Computed values

MnZn [Pm-3m], (110) surface, 4.2 Å film | LDA (remark: not the ground state) | workfunction: 4.03 eV
ordered Ga$_{0.25}$Sc$_{0.75}$N [P4/mmm], Si substituting for N (next to 6 Sc), 6.25% Si doping | PBE | lattice constant a: 3.242 Å | unit cell dimension c: 8.983 Å | average bond length at the dopant site (6 nearest neighbors): 2.450 Å | relative variation of the volume per atom: 6.017 %
LaAuO$_{2}$ [R-3m], (11-20) facet, 7.8 Å thick film | HSE03 | calculated bandgap: 3.38 eV
tungsten disulphide, 2D sheet | HSE06@PBE | ionization potential: 5.96 eV
K3NaTeSeO6 [P3] | WC | V/N: 17.7 Å3/atom
ZrGeO4 [I41/a] | PBE | calculated largest eigenvalue gap in the neighborhood of the Fermi level: 3.974 eV | calculated HOMO-LUMO gap: 3.974 eV
Pb$_{6}$SiO$_{8}$ [P6$_{3}$mc] | PBEsol | lattice constant a: 7.470 Å | unit cell dimension c: 12.20 Å
palladium monosilicide [P4/nmm], (001) facet, 10.1 Å thick film | PBE (remark: doubtful) | N(E) within ~0.2 eV of E$_{F}$: 0.231 states/eV per atom
tungsten mononitride [P6$_{3}$mc] | PBE | V/N: 11.9 Å3/atom [measured: WN (P-6m2): volume = 10.23 Å³/atom (diffraction)]
W3S4Se2 [Cm] | PBE (remark: doubtful: it includes the strain energy of another functional's geometry) | heat of formation: -0.72 eV/atom
carbon [Fmmm] | rev-vdW-DF2 | lattice constant a: 2.466 Å | lattice parameter b: 4.269 Å | unit cell dimension c: 6.679 Å [measured: a = 2.456, b = 4.254, c = 6.696 Å (diffraction, on the paper's own axes)]
CuPt-ordered AlGaAs2 [R3m] | PBE | V/N: 23.8 Å3/atom
ordered PbGe$_{0.5}$Si$_{1.5}$C$_{3}$ [P31m] | PBEsol | V/N: 12.9 Å3/atom
TiCoGe [P-62m] | r²SCAN | calculated bandgap: 0.00 eV
lead dibromide [Pnma], 2D sheet, 2-layer stack | LDA | m$_{e}$*: 0.31 m_e
GaAl$_{2}$B$_{2}$N$_{5}$ [R3m], Si substituting for B (site 2 of 2), 25% Si doping | HSE06 | calculated HOMO-LUMO gap: 0.000 eV